| Formula | Space group | System | Functional | Remark | Result | observed |
|---|---|---|---|---|---|---|
| ordered Hf0.25Ti0.75Si | #31 | - | r2SCAN | - | calculated bandgap 0.00 eV | - |
| Al2SbBr | #187 | using the Ga2SbBr cell parameters | LDA | - | density of states within about 0.2 eV of the Fermi energy 0.235 states/eV per atom | - |
| TaWMo2P4 | #25 | (001) plane strained biaxially by -0.8% | PBE | - | calculated bandgap 0.00 eV | - |
| ordered Ta1.5Nb1.5In | #25 | - | MACE-MPA-0 (machine-learned potential) | - | Hill shear modulus 48.17 GPa; polycrystalline Young's modulus (Hill) 126.8 GPa | - |
| Se | #51 | (010) plane strained biaxially by +1.5% | PBEsol | - | density of states within about 0.2 eV of the Fermi energy 0.517 states/eV per atom; average in-plane stress (σ_xx + σ_yy)/2 (tensile > 0) 1.430 GPa | - |
| AuCuSn2 | P-3m1 | -3% uniaxial strain along [0001] | LAK | - | density of states within about 0.2 eV of the Fermi energy 0.280 states/eV per atom; average band velocity magnitude at E_F 12.36 10⁵ m/s | - |
| BiSbSe2Te | #160 | (0001) plane strained biaxially by -1.2% | LDA | without LO-TO splitting | highest Γ-point phonon frequency 186 1/cm | unstrained BiSbSe2Te (R3m): highest zone-centre phonon = 186.6 cm⁻¹ (5 K, polarised Raman scattering) |
| In6GaAlN8 | #6 | at p = 9 GPa | PBE | - | longest center-to-vertex distance in the Ga coordination polyhedron 2.085 Å; relative volume change -5.812 % | - |